Simulation summary

When Cd1 Mg2 S6 Zn3 (space group P3m1) is calculated with PBE, the calculated smallest direct gap is 1.860 eV.

When Br1 F2 N1 Y2 (space group P-6m2) (at 1.5 GPa) is calculated with LDA, the calculated smallest direct gap is 2.487 eV.

When rutile (TiO2) (+3% [100]/[001] shear strain) is calculated with GW (G0W0@PBE), the calculated smallest direct gap is 3.117 eV. Experimentally, unstrained TiO2 (rutile, P42/mnm) has a smallest direct gap of 3.2 eV.

We ran HSE06 on K1 O6 Ti2 Y1 (space group Amm2) and found that its calculated smallest direct gap is 4.284 eV.

When Zn2SSe (space group P3m1) is calculated with PBE0@PBE, the calculated smallest direct gap is 3.317 eV.

We ran r2SCAN on Al2AsSb (space group P-4m2) (-1% uniaxial strain along [100]) and found that its calculated smallest direct gap is 1.002 eV.

We ran HSE06@PBE on β-Si3N4 (initial space group P63/m) and found that its calculated smallest direct gap is 5.993 eV. Experimentally, Si3N4 (c (cubic), Fd-3m) has a band gap of 4.8 eV.

When Ga4 In4 S1 Se7 (space group P3m1) is calculated with vdW-DF-cx, the calculated smallest direct gap is 0.449 eV.

When Ga4SeS3 (space group P3m1) (-0.8% biaxial strain in the (0001) plane) is calculated with PBE+D3(BJ), the calculated smallest direct gap is 1.526 eV.

We ran HSE06 on a two-dimensional structure of S2 Se2 Sn1 Zr1 and found that its calculated smallest direct gap is 1.632 eV.

We ran HSE06@PBE on O8 Rb3 Ta1 (space group I-42m) (with the lattice vectors of K3TaO8) and found that its calculated smallest direct gap is 5.959 eV.

We ran PBEsol+D3(BJ) on Br1 S1 Sb1 (space group Pnma) and found that its calculated smallest direct gap is 1.702 eV. When Br1 S1 Sb1 (Pnma) is measured, the band gap is 2.2 eV (single crystal, photoconductivity spectrum).

When Ca1 Cl2 (space group Fm-3m) is calculated with PBE0@PBE, the calculated smallest direct gap is 7.175 eV. Measurements on Ca1 Cl2 (Pnnm) find a band gap of 10.5 eV (single crystal, XPS and quantum yield).

We ran LAK on Cd1 Se2 Zn1 (space group P-4m2) and found that its calculated smallest direct gap is 1.780 eV. As measured, Cd1 Se2 Zn1 (alloy, F-43m) has a band gap of 2.1 eV (experimental value quoted from Adachi's 2009 compilation).

We ran r2SCAN on fluorite CdF2 and found that its calculated smallest direct gap is 4.155 eV. In the lab, it shows a smallest direct gap of 8.4 eV.

When fergusonite LaNbO4 (space group C2/c) is calculated with HSE06@PBE, the calculated smallest direct gap is 5.791 eV. Measurements on it find a band gap of 4.35 eV (monoclinic fergusonite, powder, UV-vis diffuse reflectance).

When Hf1 Mg1 O6 Sr1 Zr1 (space group Pmm2) (at 4 GPa) is calculated with HSE06@PBE, the calculated smallest direct gap is 4.832 eV.

When Ge1 N4 Sn2 (space group P21/m) is calculated with HSE06@PBE, the calculated smallest direct gap is 1.563 eV.

We ran HSE06 on Al1 Au1 S1 Se1 (space group Pmm2) and found that its calculated smallest direct gap is 0.478 eV.

We ran PBEsol on Al1 As1 Ga2 P2 (space group P3m1) and found that its calculated smallest direct gap is 1.307 eV.

We ran PBEsol on Hf2 Mg3 O7 (space group Cmc21) and found that its calculated smallest direct gap is 4.479 eV.

When NaLiS2 (space group P63/mmc) (+1.6% uniaxial strain along [1-100], other dimensions held) is calculated with PBE, the calculated smallest direct gap is 0.890 eV.

We ran PBE on Al2 As5 Ga5 P2 (space group R3m) (ε_[1-100] = +1.5%, uniaxial) and found that its calculated smallest direct gap is 0.549 eV.

When Nb1 O4 Y1 (space group Cmmm) is calculated with PBE, the calculated smallest direct gap is 2.403 eV. When Nb1 O4 Y1 (monoclinic fergusonite, C2/c) is measured, the band gap is 4.55 eV (powder, UV-vis diffuse reflectance).